First-principles data

* CsRbK2Au2Sb2 in Pm, -1.5% biaxial strain in the (001) plane, other dimensions held: PBE0 calculated smallest direct gap 2.283 eV
* B5N4As in No. 82: DFT-LDA volume 7 Å³ per atom
* PdGeS4 in No. 10, at 4 GPa: optPBE-vdW volume 19 Å³ per atom
* ScInO3 in No. 33: DFT (PBEsol) mean electronic relative permittivity 5.075, long-wavelength refractive index (mean over directions) 2.253
* sinoite (disilicon dinitride oxide), +1.6% biaxial strain in the (100) plane: DFT (PBEsol) volume 12 Å³ per atom; vs expt.: unstrained Si2N2O (Cmc21): volume = 11.70 Å³/atom (diffraction)
* InAlP2 in No. 122, +1.5% biaxial strain in the (001) plane: DFT-LDA calculated smallest direct gap 1.381 eV; vs expt.: In0.5Al0.5P (zincblende random alloy, F-43m): smallest direct gap = 2.6 eV (film, low-temperature optical absorption)
* SrZrN2 in P4/nmm: ωB97X calculated smallest direct gap 7.011 eV
* Y5InN6 in No. 10: r2SCAN+D3(BJ) volume 14 Å³ per atom
* TiSnO4 in No. 119: r2SCAN+D3(BJ)-ATM formation energy -2.5 eV per atom
* ZrIrPtZn in No. 119: BEEF-vdW volume 16 Å³ per atom
* CaVZnF6 in No. 149, +2.4% biaxial strain in the (0001) plane: HSE06 hybrid DFT (remark: without LO-TO splitting) highest zone-center phonon 432 cm⁻¹
* ScNb2Mn3 in No. 123: r2SCAN meta-GGA magnetic moment 1.1 μB per atom
* ZrRhPtIn in No. 119: PET-OMat-S (machine-learned potential) formation energy -0.8 eV per atom
* Cd2SeTe in No. 115: DD-r2SCANH calculated band gap 1.6 eV
* Sc2Pd2AgAu in Amm2: rev-vdW-DF2 density of states within about 0.2 eV of the Fermi level 0.606 states/eV per atom
* In3AlSbAs3 in No. 25: r2SCAN meta-GGA hole mass (harmonic mean over directions) 0.087 m_e
* ZrNbSb in I4/mmm: DFT-LDA density of states within about 0.2 eV of the Fermi level 0.582 states/eV per atom
* Sc2Te3 (scandium(III) telluride) in No. 71: r2SCAN meta-GGA shear modulus (Hill average) 26.25 GPa, Young's modulus (Hill average) 63.70 GPa, Poisson's ratio (Hill average) 0.213, longitudinal speed of sound in a polycrystal 3.760 km/s, transverse speed of sound in a polycrystal 2.269 km/s
* V6IrAl in No. 200: DFT (PBEsol) formation energy -0.3 eV per atom
* Ba2ScAsS6 in No. 225: DFT (PBEsol) highest zone-centre vibration of the computed cell 358.9 cm⁻¹, Poisson's ratio (Hill average) 0.260, longitudinal speed of sound in a polycrystal 5.014 km/s, transverse speed of sound in a polycrystal 2.857 km/s, elastic Debye temperature 332.4 K
* Ge5Sn in P-3m1: DFT (PBEsol) volume 25 Å³ per atom
* TiAgAl2 in No. 225: DFT-LDA density of states within about 0.2 eV of the Fermi level 0.885 states/eV per atom, mean Fermi velocity 2.726 10⁵ m/s
* B5N3PAs in Imm2: DFT (PBEsol) bulk modulus 250 GPa
* Mn2FeHf3Sb6 in No. 162: PBEsol+SOC density of states within about 0.4 eV of the Fermi level 0.725 states/eV per atom, largest spin moment on one atom 3.526 μB, largest orbital moment on one atom, in size 0.179 μB